compound  symmetry  case  theory  volume [Å³ per atom]  lab value
seleninyl fluoride  P1  -  MACE-MPA-0+D3(BJ) (machine-learned potential)  18  SeOF2 (Pca21): volume 16.44 Å³/atom (diffraction)
CsCdBi  P4/nmm  -  HSE12s  40  -
MgZnPb2As4  I-4  +2.4% uniaxial strain along [100]  r2SCAN+rVV10  28  -
ZnSnF6  R-3  -  PET-MAD-S 1.6+D3(BJ) (machine-learned potential)  13  volume 13.55 Å³/atom (diffraction)